Computed values

crystal	space group	case	measured	theory	remark	result
wurtzite InN	P63mc	(10-10) surface, 6.1 Å film	InN (P63mc): electron affinity 5.8 eV	HSEsol	-	E_vac − E_CBM 4.5 eV
Hf2N2O	I4/mmm	(101) surface, 11.2 Å film	-	WC	doubtful: it includes the strain energy of another functional's geometry	surface energy γ 1.2 J m⁻²
LuSc2N3	P-3m1	(10-10) surface, 11.2 Å film	-	PBEsol	-	mean NN distance 2.123 Å; slab thickness between the outermost nuclei 9.682 Å; closest atom–atom distance 1.972 Å
Sn₂TeSSe₂	P2/m	-	-	PBE+D3(BJ)	-	mean interlayer distance 6.046 Å
SnGe2SeTe2	P3m1	(11-20) surface, 8.4 Å film	-	PBE	doubtful: it includes the strain energy of another functional's geometry	surface energy γ 0.1 J m⁻²
Ti₄ZrHfN₆(100)	C2/m	13.8 Å film	-	r²SCAN	-	calculated energy gap 0.0 eV
Si₃Ge₅	Pmm2	neutral Si-site vacancy (next to 3 Ge and 1 Si), under +0.75% of biaxial strain in the (100) plane ({110} on the underlying cubic axes), 32-atom cell, Ge-rich	-	optB88-vdW	doubtful: it includes the strain energy of another functional's geometry	E_f 2.5 eV
GeI₂	R3̄m	sheet, 3 layers	bulk GeI2 (P-3m1): band gap 2.59 eV (optical measurement)	PBE0@PBE	-	calculated smallest direct gap 3.450 eV
Zn₂CdMgO₄	P3m1	neutral O-site vacancy (next to 1 Mg and 3 Zn), 32-atom cell	-	PBEsol	-	mean outward displacement of first-shell atoms from the defect site -0.049 Å; max. displacement of host atoms 0.074 Å
MnFeNi	P3m1	-	-	PBEsol	-	lowest zone-center optical phonon frequency (negative if imaginary) 122.2 cm^-1
Sn₂ZnNi	P3̄m1	-	-	PBE	-	formation energy per atom -0.1 eV atom⁻¹
rock-salt SnSe	Fm-3m	(110) surface, 12.6 Å film	-	rev-vdW-DF2	-	surface energy γ 0.4 J m⁻²
tetragonal HfH₂	-	neutral H-site vacancy, 24-atom cell	-	PBE	-	mean density of states in a window of roughly ±0.4 eV centred on E_F 0.215 states/eV per atom
CuSnO2	P4mm	sheet, 3 layers	-	LDA	doubtful	work function φ 5.5 eV
orthorhombic ScGdO₃(100)	-	11.5 Å film	-	PBE	-	net magnetic moment μ 1.4 Bohr magnetons per atom
Fe3Pt	-	(111) film, about 11 Å thick	-	PBEsol	-	net magnetic moment μ 2.1 Bohr magnetons per atom
Hg₅CdSe₅S	Pm	-	-	SevenNet-0+D3(BJ) (machine-learned potential)	-	bulk modulus B 41 GPa
In2Ga2AlP5	R3m	-	-	PET-OMat-S+D3(BJ) (machine-learned potential)	without LO-TO splitting	maximum zone-center phonon frequency (no LO-TO splitting) 445 cm^-1
RbKSn2O3	R-3m	-	-	PBE+D3(BJ)	-	bulk modulus B 30 GPa
AuGa8Sb	C2	-	-	PBE	-	mean density of states in a window of roughly ±0.4 eV centred on E_F 0.407 states/eV per atom
W₂NbS₆	Cm	-	-	optB86b-vdW	-	calculated energy gap 0.0 eV
ZnIrHfCa	F4̄3m	-	-	PET-MAD-S 1.6 (machine-learned potential)	-	bulk modulus B 105 GPa
FeTi₂Hf	P4/mmm	-	-	PET-OMat-S (machine-learned potential)	-	bulk modulus B 122 GPa
AlIn₂Sb₂As(112̄0)	P3m1	4.4 Å film	-	PBE	-	E_vac − E_CBM 3.5 eV